Experimentally, BN (P63/mmc) has a volume of 9.04 Å³/atom (diffraction). At the r²SCAN+rVV10 level, h-BN (space group P63/mmc) shows a volume of 9 Å³/atom.